Calculated properties

MgZnSe2 (space group R3m, rhombohedral) by DFT (PBE) → bulk modulus K 54 GPa
Hf2Ti3N5 (space group I4/mmm) by MACE-MPA-0 (machine-learned potential) → average volume per atom 10.6 Å3/atom
rutile-type zirconium(IV) oxide (space group P42/mnm, tetragonal), lattice fixed to that of SnO2 by PET-MAD-S 1.6 (machine-learned potential) → lowest q = 0 optical phonon frequency ν_opt (minus sign if imaginary) -39.41 cm⁻¹
alpha-BeCl2 (space group Ibam) by r2SCAN+D3(BJ) → cell length a 5.178 Å, lattice constant b 9.737 Å, unit-cell edge length c 5.203 Å, ρ 2.023 g/cm^3, average nearest-neighbor distance ⟨d_NN⟩ 2.025 Å, minimum first-shell distance around Cl 2.025 Å; vs expt.: a = 5.285, b = 9.807, c = 5.227 Å (diffraction, on the paper's own axes), density = 1.9 g/cm³ (orthorhombic)